rVV10 predicts that Bi2MnTe4 [R-3m, no. 166] has a bulk modulus B_0 of 35 GPa.

r2SCAN+rVV10 gives Li2In2GeS6 [Cc] a cohesive energy per atom of 3.75 eV per atom.

SCAN gives Cs2CuNbSe4 [Fddd, no. 70] a computed direct band gap of 2.25 eV.

r2SCANh gives CoFe2O4 [Imma] a cell parameter a of 5.913 Å, a unit cell dimension b of 5.873 Å and a unit-cell parameter c of 8.374 Å.

PBE0 gives CaZn2N2 [P-3m1, no. 164] a mean atomic volume of 12 Å³/atom.

revPBE gives SbSBr [Pnma, no. 62] (remark: it relaxed far from the starting structure) a mean atomic volume of 44 Å³/atom. In experiments on it, the volume is 26.75 Å³/atom (diffraction).

HSE06 gives B1 SrS (remark: without LO-TO splitting) a highest-frequency Γ mode without LO–TO splitting of 181 1/cm. In the lab, it shows a zone-centre TO phonon of 185 cm⁻¹.

r2SCAN0 gives SrBi2O6 [P-31m] a computed direct band gap of 4.17 eV.

PBE0 predicts that calcite-type CoCO3 has an elastic constant C33 of 156 GPa, an elastic constant C44 of 51.6 GPa and an elastic constant C66 of 76.1 GPa.

HSEsol gives Nb2SnC MAX phase [P63/mmc] a mean atomic volume of 15 Å³/atom.

an optimally tuned hybrid with spin-orbit coupling gives chalcopyrite AgInS2 [I-42d] (on the r2SCAN structure) a computed bandgap energy of 1.8 eV. In the lab, it shows a band gap of 1.9 eV (chalcopyrite).

SCAN predicts that C14 TaMn2 (remark: in its own antiferromagnetic order) has a magnetization M of 0.0 μ_B/atom.

LAK predicts that α-Ti3SiC2 has a mean atomic volume of 12 Å³/atom. In experiments on Ti3SiC2 (P63/mmc), the volume is 11.96 Å³/atom (diffraction).

optB86b-vdW gives beta-UO3 [P21, no. 4] a mean atomic volume of 15 Å³/atom. Experimentally, UO3 (Pm-3m) has a volume of 18.06 Å³/atom (diffraction).

revTPSS gives α-La2S3 a ΔE_f of -2.3 eV per atom. As measured, it has a formation enthalpy of -2.454 eV per atom.

revPBE+D3 gives fcc Au a mean atomic volume of 17 Å³/atom. Experiment gives it a volume of 16.88 Å³/atom (293 K, diffraction).

AM05 gives cubic diamond (C) a cell parameter a of 3.551 Å. Experiment gives it a = 3.57 Å (diamond, experimental reference value).

HSE06 gives zircon-type YVO4 (single point on the r2SCAN geometry) (remark: on the structure from r²SCAN) an electronic part of the relative permittivity (ε_el) of 3.77.

r2SCAN0 predicts that CsTa3O6(SeO3)2 [P-3m1, no. 164] has a computed bandgap energy of 5.4 eV.

r²SCAN predicts that Li2Mo2O5(SeO3)2 [Pmn21, no. 31] has a mean atomic volume of 13 Å³/atom.

SCAN predicts that RhGa3 [P42/mnm, no. 136] has a ΔE_f of -0.5 eV per atom. As measured, RhGa3 (P42/mnm) has a formation enthalpy of -179 kJ/mol (by direct synthesis calorimetry).

revTPSS predicts that orthorhombic Ca2Ge has a mean atomic volume of 28 Å³/atom. Measurements on Ca2Ge (P63mc) find a volume of 31.39 Å³/atom (diffraction).

HSE06 gives PbVO3Cl [Pnma, no. 62] a computed direct band gap of 3.55 eV. In the lab, PbVO3Cl (Pnma) shows a band gap of 2.25 eV (powder, diffuse reflectance).

HISS predicts that NaSc(SeO3)2 [Pnma] (on the r2SCAN structure) has a computed bandgap energy of 6.0 eV. In experiments on it, the optical gap is 5.5 eV (298 K, UV-vis diffuse reflectance).

rVV10 predicts that Ti3GeC2 [P63/mmc, no. 194] has a bulk modulus B_0 of 170 GPa. Measurements on it find a bulk modulus of 169 GPa (sound velocities).

HSE06+D3 gives Sr2SnS3F2 [Pnma] a mean atomic volume of 20 Å³/atom. Measurements on it find a volume of 20.79 Å³/atom (diffraction).

rev-vdW-DF2 gives orthopyroxene-type MnGeO3 a ΔE_f of -1.6 eV per atom.

vdW-DF3-opt2 predicts that rock-salt NaF [Fm-3m] has an elastic constant C33 of 110 GPa, an elastic constant C44 of 27.9 GPa and an elastic constant C66 of 27.9 GPa. As measured, it has a C44 of 28.1 GPa (295 K).

r2SCAN+D3 predicts that Ba2SmInSe5 [Cmc21, no. 36] (remark: 4f levels left out) has a computed direct band gap of 1.56 eV.

PBE predicts that corundum-type Rh2O3 has a cell parameter a of 5.175 Å and a unit-cell parameter c of 14.023 Å. As measured, Rh2O3 (R-3c) has a = 5.11, c = 13.82 Å (corundum type).

MS2 predicts that RuB2-type OsB2 has a mean atomic volume of 9 Å³/atom. Experimentally, it has a volume of 9.14 Å³/atom (diffraction).

HSEsol predicts that tetragonal NaBH4 [P42/nmc, no. 137] (remark: in the model cell's axes, which needn't be the real crystal's) has an elastic constant C11 of 43.9 GPa, an elastic constant C12 of 8.3 GPa, an elastic constant C13 of 12.5 GPa, an elastic constant C33 of 47.4 GPa, an elastic constant C44 of 9.8 GPa and an elastic constant C66 of 8.7 GPa.